compound  space group  system  functional  remark  result  observed
IrMo3Nb3Ru  #25  -  rev-vdW-DF2  -  density of states within about 0.2 eV of the Fermi level 0.988 states/eV per atom  -
CsO3RbSn2  #166  at 1.5 gigapascals  r2SCAN  doubtful: two programs disagree under PBEsol  long-wavelength refractive index (mean over directions) 2.133  -
AuPd2Zr  #139  -  r²SCAN+SOC  -  formation energy -0.77 eV/atom  -
LuInAl2O6  P-3m1  -  HSE06  -  calculated smallest direct gap 4.679 eV  -
F4LaLu3S4  #44  -  r²SCAN+D3(BJ)-ATM  -  formation energy -3.27 eV/atom  -
NaRbKAs  F-43m  -  r2SCAN  -  formation energy -0.28 eV/atom  -
La3Al2  Immm  -  HSE06  without LO-TO splitting  highest zone-center phonon frequency 300 cm-1  -
Ba2O6SeSr  #225  -  PET-OMAD-S (machine-learned potential)  -  volume 14.5 Å³/atom  -
BeCdS4Zn2  #121  -  PBEsol  -  lowest optical phonon at the zone centre (negative if imaginary) 78.78 cm⁻¹; mean electronic relative permittivity 6.031; long-wavelength refractive index (mean over directions) 2.456; birefringence (extraordinary less ordinary index) -0.054  -
Ca2PtSe  P4/mmm  -  MS2  doubtful: it includes the strain energy of another functional's geometry  formation energy -1.21 eV/atom  -
Au4BiSbTl2  #69  -  PBEsol  -  formation energy 0.01 eV/atom  -
Al2Ca6Cd3Mg  #107  -  r²SCAN+SOC  -  volume 27.5 Å³/atom  -
Li7O6Ta  #146  -2.4% equibiaxial strain in (0001)  r²SCAN+rVV10+SOC  -  energy relative to the unstrained cell 6.686 meV/atom; mean in-plane stress, positive in tension -5.109 GPa  -
HfMgO6Sc2  #148  -  PBEsol  -  formation energy -3.40 eV/atom  -
Ba2LaO6Ta  #12  -3% biaxial (001) strain at constant perpendicular cell length  r2SCAN  -  energy relative to the unstrained cell 27.49 meV/atom; mean in-plane stress, positive in tension -9.646 GPa  -
K3RbI4  Cmmm  -  PET-MAD-S 1.6+D3(BJ) (machine-learned potential)  -  lowest optical phonon at the zone centre (negative if imaginary) 27.81 cm⁻¹  -
TiNbGe  I4/mmm  -  PBEsol  -  formation energy -0.58 eV/atom  -
rhombohedral BiFeO3  R3c  -3% biaxial strain in the (0001) plane, other dimensions held  MACE-MPA-0 (machine-learned potential)  -  lowest optical phonon at the zone centre (negative if imaginary) 92.23 cm⁻¹  -
As2Ga3In2P3  #160  +1% equibiaxial strain in (11-20)  HSE03  -  calculated smallest direct gap 0.593 eV; energy relative to the unstrained cell 2.239 meV/atom; mean in-plane stress, positive in tension 1.502 GPa  -
D022 TiAl3  I4/mmm  -  PBEsol  -  density of states within about 0.4 eV of the Fermi level 0.458 states/eV per atom; highest zone-centre vibration of the computed cell 355.6 cm⁻¹  -
Ag2YGaSe4  I-4  -  PBE0  -  lowest optical phonon at the zone centre (negative if imaginary) 27.38 cm⁻¹  -
IrPTe  #198  -  LAK  -  hole mass (harmonic mean over directions) 0.361 m_e  -
LaCo2B2  I4/mmm  -1% biaxial strain in the (001) plane  PBEsol  -  lowest optical phonon at the zone centre (negative if imaginary) 127.7 cm⁻¹; resistivity from phonons at 300 K (in the basal plane) 23.52 μΩ cm; resistivity from phonons at 300 K (along c) 14.61 μΩ cm; electron-phonon coupling constant λ 0.317; electrons' mean free path at 300 K 7.468 nm  unstrained LaCo2B2 (I4/mmm): resistivity 70 μΩ cm (polycrystal, 300 K, DC four-probe)
Ca3F3N  #221  -  r2SCAN  without LO-TO splitting  highest zone-center phonon frequency 382 cm-1  -
MoN2RuTi2  #44  -  vdW-DF-C09  -  density of states within about 0.4 eV of the Fermi level 0.617 states/eV per atom  -
Al6As5P  #115  at 1 gigapascals  M06-2X  -  calculated smallest direct gap 4.134 eV  -
AlGeSi6  #146  -  HSEsol+SOC  -  density of states within about 0.2 eV of the Fermi level 0.178 states/eV per atom  -
LiNi2P2  I4/mmm  +3% biaxial strain in the (001) plane  PET-OMat-S (machine-learned potential)  -  energy relative to the unstrained cell 13.82 meV/atom; mean in-plane stress, positive in tension 5.566 GPa  -
MgO2Zn  #141  -2.25% equibiaxial strain in (001)  GW (G0W0@r²SCAN)  -  calculated smallest direct gap 5.276 eV  MgO2Zn (alloy, P63mc): band gap 4.5 eV (film)
GaAl2N3  Imm2  +1.5% uniaxial strain along [001], other dimensions held  r2SCAN  -  mean distance to the nearest neighbour 1.906 Å; shortest distance from Ga to its first shell of neighbours 1.957 Å; longest distance from Ga to its first shell of neighbours 1.971 Å  -
As2B5Ga2Sb5  #160  -  PBEsol  -  lowest optical phonon at the zone centre (negative if imaginary) 30.82 cm⁻¹  -
AgPt5  #65  at the lattice parameters of Pt5Cu  r2SCAN  -  mean distance to the nearest neighbour 2.731 Å; mean distance from the Ag site to its 12 nearest neighbours 2.751 Å  -